{"compound": "bromellite (BeO)", "method": "r²SCAN", "remark": "without LO-TO splitting", "maximum zone-center phonon frequency (no LO-TO splitting) [cm-1]": 897, "observed": "highest zone-centre phonon = 1097 cm⁻¹ (bromellite, Raman)"}
{"compound": "orthorhombic AgSi₂As₃", "space_group": "Cmc2₁", "method": "HSEsol", "remark": "without LO-TO splitting", "maximum zone-center phonon frequency (no LO-TO splitting) [cm-1]": 423}
{"compound": "tetragonal Au₄SiO₈", "space_group": "P-4m2", "method": "r2SCANh", "remark": "without LO-TO splitting", "maximum zone-center phonon frequency (no LO-TO splitting) [cm-1]": 900}
{"compound": "orthorhombic KBa₅Hf₅NbO₁₈", "space_group": "Pmmm", "method": "r²SCAN", "remark": "without LO-TO splitting", "maximum zone-center phonon frequency (no LO-TO splitting) [cm-1]": 825}
{"compound": "A-type Gd₂O₃", "method": "r²SCAN", "remark": "without LO-TO splitting", "maximum zone-center phonon frequency (no LO-TO splitting) [cm-1]": 475, "observed": "Gd2O3 (Ia-3): highest zone-centre phonon = 569 cm⁻¹ (powder, Raman)"}
{"compound": "orthorhombic MgSiN₂", "space_group": "Pna2₁", "method": "r²SCAN", "remark": "without LO-TO splitting", "maximum zone-center phonon frequency (no LO-TO splitting) [cm-1]": 1002, "observed": "MgSiN2 (wurtzite-derived orthorhombic, Pna21): highest zone-centre phonon = 1026 cm⁻¹ (powder, Raman)"}
{"compound": "hexagonal SrMn(CO₃)₂", "space_group": "P6₃/m", "method": "r2SCAN+U", "remark": "without LO-TO splitting", "maximum zone-center phonon frequency (no LO-TO splitting) [cm-1]": 1430}
{"compound": "tetragonal In₅Ta₅O₄(CN₂)F₂₀", "space_group": "P4mm", "method": "HSE", "remark": "without LO-TO splitting", "maximum zone-center phonon frequency (no LO-TO splitting) [cm-1]": 2266}
{"compound": "monoclinic Ti₅WO₁₃", "space_group": "P2₁/c", "method": "HSE", "remark": "without LO-TO splitting", "maximum zone-center phonon frequency (no LO-TO splitting) [cm-1]": 994}
{"compound": "Rb3K3BaHfNb6O21", "space_group": "R3", "method": "r²SCAN", "remark": "without LO-TO splitting", "maximum zone-center phonon frequency (no LO-TO splitting) [cm-1]": 843}
{"compound": "monoclinic CsRb₂Hf₃Ge₃TaO₁₆", "space_group": "Cm", "method": "r2SCANh", "remark": "without LO-TO splitting", "maximum zone-center phonon frequency (no LO-TO splitting) [cm-1]": 895}
{"compound": "CdAu2SiS4", "space_group": "I-42d", "method": "r2SCANh", "remark": "without LO-TO splitting", "maximum zone-center phonon frequency (no LO-TO splitting) [cm-1]": 533}
{"compound": "monoclinic HgSi₂O₅", "space_group": "P2₁/c", "method": "r2SCAN0", "remark": "without LO-TO splitting", "maximum zone-center phonon frequency (no LO-TO splitting) [cm-1]": 1198}
{"compound": "Hf2ZrGeO8", "space_group": "I-42m", "method": "r²SCAN", "remark": "without LO-TO splitting", "maximum zone-center phonon frequency (no LO-TO splitting) [cm-1]": 768}
{"compound": "Zn(NH2)F", "space_group": "I4mm", "method": "r²SCAN", "remark": "without LO-TO splitting", "maximum zone-center phonon frequency (no LO-TO splitting) [cm-1]": 3548}
{"compound": "tetragonal NpWO₆", "space_group": "I4/m", "method": "r2SCAN+U", "remark": "without LO-TO splitting", "maximum zone-center phonon frequency (no LO-TO splitting) [cm-1]": 957}
{"compound": "β-B₂O₃", "method": "r²SCAN", "remark": "without LO-TO splitting", "maximum zone-center phonon frequency (no LO-TO splitting) [cm-1]": 1256}
{"compound": "rhombohedral Sr₂Hf₇O₁₆", "space_group": "R-3", "method": "r²SCAN", "remark": "without LO-TO splitting", "maximum zone-center phonon frequency (no LO-TO splitting) [cm-1]": 788}
{"compound": "triclinic Gd₃CuO₆", "space_group": "P-1", "method": "r2SCAN+U", "remark": "without LO-TO splitting", "maximum zone-center phonon frequency (no LO-TO splitting) [cm-1]": 629}
{"compound": "CsPr2LuI2O12", "space_group": "P-3", "method": "r2SCAN0", "remark": "without LO-TO splitting", "maximum zone-center phonon frequency (no LO-TO splitting) [cm-1]": 798}
{"compound": "triclinic Nd₂Zr₃O₉", "space_group": "P-1", "method": "r²SCAN", "remark": "without LO-TO splitting", "maximum zone-center phonon frequency (no LO-TO splitting) [cm-1]": 752}
{"compound": "LuAu2ScS4", "space_group": "Pmc21", "method": "r2SCANh", "remark": "without LO-TO splitting", "maximum zone-center phonon frequency (no LO-TO splitting) [cm-1]": 401}
{"compound": "tetragonal Ba₆SrNi₂O₉", "space_group": "I4mm", "method": "r2SCAN+U", "remark": "without LO-TO splitting", "maximum zone-center phonon frequency (no LO-TO splitting) [cm-1]": 570}
{"compound": "tetragonal LaYTi₂O₅S₂", "space_group": "I4mm", "method": "r²SCAN", "remark": "without LO-TO splitting", "maximum zone-center phonon frequency (no LO-TO splitting) [cm-1]": 887}